Calculated properties

compound, symmetry, theory, remark, result, lab value
Li2CO3 (lithium carbonate), Cc, r²SCAN0, -, calculated band gap 8.68 eV, "Li2CO3 (C2/c): optical gap 7.5 eV (roughly, between 7.1 and 7.6 eV by the onset's assumed shape, at 295 K, by reflection electron energy loss spectroscopy)"
Be2LiN5P2, Cmc2_1, HSE06 hybrid DFT, -, calculated least direct gap 6.39 eV, -
BiMn3N, P-4m2, r2SCAN meta-GGA, -, volume 15.7 Å³ per atom, -
Fe4Ge4Sc3, Immm, r2SCAN meta-GGA, -, net magnetic moment 0.00 μB per atom, -
Cd3Mg13Ni4Sm4, Immm, r2SCAN meta-GGA, 4f moments left out, net magnetic moment 0.00 μB per atom, -
ThCrH8, Amm2, r2SCAN meta-GGA, -, volume 7.5 Å³ per atom, -
La2CrO2Br4, P21, r²SCAN+U, -, formation energy -2.52 eV per atom, -
MgIn2Te4, I-4, rev-vdW-DF2, -, formation energy -0.45 eV per atom, -
Ca2Ge2O7Sr, I4/mmm, r2SCAN meta-GGA, -, shear modulus 107 GPa; Young's modulus 266 GPa, -
CeClTe, P4/nmm, r²SCAN+rVV10, -, formation energy -2.22 eV per atom, -
CrO6Sr2Ti, P4/mbm, r2SCAN meta-GGA, -, volume 11.5 Å³ per atom, -
OS2Y2, P2_1/c, DFT (PBE), -, volume 19.5 Å³ per atom, "volume 19.20 Å³/atom (293 K, diffraction)"
BaCuNa, P-3m1, r2SCAN meta-GGA, -, volume 38.7 Å³ per atom, -
F7Lu2Rb, Fd-3m, DFT (PBE), -, density 5.73 g/cm³; energy above competing phases 39 meV/atom; cohesive energy 5.49 eV/atom, -
F8Na2U, I4/mmm, r²SCAN+U, -, volume 14.4 Å³ per atom, -
NaAuF4 (sodium tetrafluoroaurate), I4/mcm, r2SCAN meta-GGA, -, electronic permittivity by r2SCAN 2.48, -